DFT results

GGA-PBEsol run on AuPdSnBi (P3m1, trigonal), same cell size and shape as AuCuSnBi finished: near-Fermi-level density of states (DOS, window half-width ≈ 0.2 eV) = 0.450 states/eV per atom, Drude ħω_p (rms average over x, y and z) = 7.050 eV, basal-plane Drude plasma energy ħω_p = 7.559 eV, intraband plasma frequency ωp (E ∥ c) = 5.902 eV, direction-averaged ρλ = 9.789 10⁻¹⁶ Ω m², in-plane ρ0 × λ (⊥ c) = 8.591 10⁻¹⁶ Ω m²
SevenNet-0 (machine-learned potential) run on KZn2 (Fd-3m, cubic) finished: E_form = 0.05 eV per atom
GGA-PBEsol run on FeGe2 (iron digermanide) (Fmmm, orthorhombic), +2% (110) biaxial strain finished: elastic strain energy = 10.43 meV/atom, average in-plane stress (tensile positive) = 5.885 GPa
GGA-PBEsol run on TiTa (Cmmm, orthorhombic), -0.8% [100] uniaxial strain (remark: without LO-TO splitting) finished: highest-frequency Γ mode without LO–TO splitting = 169 cm-1
GGA-PBEsol run on rutile tin(IV) oxide (P42/mnm, tetragonal) finished: polycrystalline shear modulus in the Voigt-Reuss-Hill approximation = 87.77 GPa, modulus of elasticity (Hill average) = 228.3 GPa, C11 = 228.7 GPa, C12 = 161.2 GPa, C13 = 142.8 GPa, C33 = 402.8 GPa; vs measured: shear modulus = 98 GPa (polycrystal, 293 K), Young's modulus = 263 GPa (298 K), C11 = 262 GPa (single crystal, ultrasonic pulse superposition), C12 = 177.2 GPa (cassiterite (rutile structure), 298 K), C13 = 155.5 GPa (single crystal), C33 = 449.6 GPa (cassiterite (rutile structure), 298 K)
GGA-PBEsol run on HfTiVN3 (I4mm), +0.5% biaxial strain in the (001) plane finished: length of lattice vector a = 3.047 Å, cell parameter along the c axis = 12.88 Å, mass per unit volume = 8.866 g/cm³, mean nearest-neighbor separation = 2.053 Å, minimum distance from Ti to its nearest neighbors = 1.992 Å, d_max from Ti to its first coordination shell = 2.281 Å
DFT-LDA run on CoV2RuO6 (R3, rhombohedral), +1% (0001) biaxial strain finished: magnetization M = 0.30 μ_B/atom
rev-vdW-DF2 run on W2Mo2SeTe7 (P3m1, trigonal), -2% (0001) biaxial strain finished: strain perpendicular to the (0001) plane = 1.044 %
GGA-PBEsol run on CoAgCu2Al6 (P3m1, trigonal), +0.8% [0001] uniaxial strain finished: near-Fermi-level density of states (DOS, window half-width ≈ 0.2 eV) = 0.209 states/eV per atom, uniaxial stress (tension positive) = 1.900 GPa
GGA-PBEsol run on GeSi3 (R3m, rhombohedral), ε_biax = +2% in the (0001) plane, all other strains zero finished: mean nearest-neighbor separation = 2.392 Å, minimum distance from Si to its nearest neighbors = 2.366 Å, d_max from Si to its first coordination shell = 2.427 Å
GGA-PBE run on SiAl2 (P-3m1, trigonal), same cell size and shape as GaAl2 finished: near-Fermi-level density of states (DOS, window half-width ≈ 0.2 eV) = 0.429 states/eV per atom
GGA-PBEsol run on MoMn (Cmmm, orthorhombic) finished: E_form = 0.12 eV per atom
GGA-PBE run on BaSrZr2O6 (Fm-3m) finished: computed smallest valence-to-conduction band gap at the same k-point = 3.237 eV
GGA-PBE run on In3P2Sb (C2221, orthorhombic) finished: average volume per atom = 29.5 Å³/atom
LAK run on PbS (lead monosulfide), 2D form, same cell size and shape as PbSe finished: ionisation energy = 5.15 eV
PET-OMat-S+D3(BJ) (machine-learned potential) run on TiS3 (titanium trisulphide) (P21/m, monoclinic) finished: bulk modulus B0 = 45 GPa